{"compound": "Fe₃Sn₄", "space_group": "C2/m", "method": "r2SCAN", "volume per atom [Å³ per atom]": 19.1}
{"compound": "PbGaF₇", "space_group": "P2₁", "method": "r2SCAN", "volume per atom [Å³ per atom]": 12.6}
{"compound": "Sc2Se", "space_group": "P4/nmm", "method": "r2SCAN", "volume per atom [Å³ per atom]": 22.2}
{"compound": "Ac₃SnS₂", "space_group": "Pmma", "method": "r2SCAN", "volume per atom [Å³ per atom]": 32.7}
{"compound": "Ni₆Cu₃Ga₂Si", "space_group": "P-3m1", "method": "r2SCAN", "volume per atom [Å³ per atom]": 11.2}
{"compound": "NaBaSnTaO₆", "space_group": "F-43m", "method": "HSE06", "volume per atom [Å³ per atom]": 13.1}
{"compound": "AgCuInGaS₄", "space_group": "I-4", "method": "r²SCAN+rVV10", "volume per atom [Å³ per atom]": 21.1}
{"compound": "Li₅Cd₂GaGe₂O₁₀", "space_group": "P2₁", "method": "r2SCAN", "volume per atom [Å³ per atom]": 11.4}
{"compound": "Sc₈B₈N₃Cl", "space_group": "P3m1", "method": "r2SCAN", "volume per atom [Å³ per atom]": 11.2}
{"compound": "Sc₃Sb₂Te", "space_group": "Immm", "method": "r²SCAN+rVV10", "volume per atom [Å³ per atom]": 25.2}
{"compound": "barium metaniobate (BaNb₂O₆)", "space_group": "Pmma", "method": "HSE06", "volume per atom [Å³ per atom]": 14.0, "experiment": "BaNb2O6 (P21/c): volume 13.86 Å³/atom (diffraction)"}
{"compound": "Ag₂SiSe₃", "space_group": "Imm2", "method": "r2SCAN", "volume per atom [Å³ per atom]": 24.7}
{"compound": "Cd₂Cr₃IrS₈", "space_group": "Pmma", "method": "r2SCAN", "volume per atom [Å³ per atom]": 19.3}
{"compound": "Lu₂Cu₃O₇", "space_group": "Pnnm", "method": "r2SCAN", "volume per atom [Å³ per atom]": 11.6}
{"compound": "SrInBS₄", "space_group": "I222", "method": "HSEsol", "volume per atom [Å³ per atom]": 22.2}
{"compound": "Na₂BiSbSe₄", "space_group": "Imma", "method": "r²SCAN+rVV10", "volume per atom [Å³ per atom]": 25.8}